Computed values

Q: What does HSEsol give for ZrS2 (R-3m) (at 2 GPa)?
A: The computed band gap is 1.15 eV.
As measured, ZrS2 (C6, P-3m1) at ambient pressure has a band gap of 1.68 eV (indirect).

Task: estimate the hybrid DFT (HSE06) result for orthorhombic TiTa2Mo (Immm).
Answer: computed band gap 0.00 eV

Task: estimate the DFT (r2SCAN) result for ZnIn4N4S (R3m) (-2% biaxial strain in the (0001) plane).
Answer: computed band gap 0.00 eV

Q: What does hybrid DFT (HSE06) give for rhombohedral In3Ga2AsP4 (R3m)?
A: The computed band gap is 0.93 eV.

Q: What does DFT (PBEsol) give for chalcopyrite copper aluminum disulfide (I-42d)?
A: The computed band gap is 1.73 eV.
As measured, CuAlS2 (I-42d) has a band gap of 3.49 eV (chalcopyrite, 300 K, direct, electroreflectance).

Task: estimate the HISS+SOC result for tetragonal Hf2PdNi3Al2 (P-4m2).
Answer: computed band gap 0.00 eV

Task: estimate the DFT (r2SCAN) result for GePb2C2Sn (P3m1).
Answer: computed band gap 0.00 eV

Task: estimate the hybrid DFT (HSE06) result for monoclinic RbGaCl3 (C2/m).
Answer: computed band gap 5.10 eV

Task: estimate the optPBE-vdW result for Ag2CdGeS3Se (Cm).
Answer: computed band gap 0.22 eV

Task: estimate the optPBE-vdW result for orthorhombic MoCu3 (Pmmn).
Answer: computed band gap 0.00 eV

Task: estimate the DD-RSH-CAM+SOC result for orthorhombic RhAsSe (Pca21).
Answer: computed band gap 1.27 eV

Q: What does r²SCANh give for FrCsAg2Te2 (P-3m1)?
A: The computed band gap is 1.40 eV.

Q: What does hybrid DFT (HSE06) give for monoclinic Al4AsSbBi2 (P2/m) (at a pressure of 1 GPa)?
A: The computed band gap is 0.00 eV.

Task: estimate the vdW-DF-C09 result for trigonal MgLaCu2P2 (P-3m1).
Answer: computed band gap 0.00 eV

Task: estimate the r²SCAN+D3(BJ) result for rhombohedral CsRbSrTe2O8 (R3m).
Answer: computed band gap 3.49 eV

Q: What does r²SCAN+D3(BJ) give for orthorhombic Sc3As2S (Immm) (at a pressure of 10 GPa)?
A: The computed band gap is 0.00 eV.

Q: What does HSE12s give for hcp Ru (P63/mmc)?
A: The computed band gap is 0.00 eV.
As measured, Ru (P63/mmc) has a band gap of 0 eV (a metal, no gap).

Q: What does DFT (PBEsol) give for Heusler NbRu2Ga (lattice fixed to that of NbRu2Al)?
A: The computed band gap is 0.00 eV.

Task: estimate the DFT (r2SCAN) result for thortveitite (scandium disilicate) (ε_[001] = +0.5%, uniaxial).
Answer: computed band gap 4.95 eV

Q: What does hybrid DFT (HSE06) give for alpha-cristobalite germanium dioxide (-1% (100) biaxial strain)?
A: The computed band gap is 5.46 eV.
In experiments on unstrained GeO2 (rutile, P42/mnm), the optical gap is 5.35 eV (direct-allowed transition).

Q: What does DFT (r2SCAN) give for trigonal MoRuIrO6 (P3m1) (+0.5% (0001) biaxial strain)?
A: The computed band gap is 0.00 eV.

Q: What does DFT (r2SCAN) give for Zr2GeSi2 (C2/c)?
A: The computed band gap is 0.00 eV.

Task: estimate the HISS result for Cd4SSe2Te (R3m) (+2% biaxial strain in the (10-10) plane, other dimensions held).
Answer: computed band gap 1.01 eV

Task: estimate the HSE12 result for rhombohedral Rb3RhF6 (R-3).
Answer: computed band gap 5.50 eV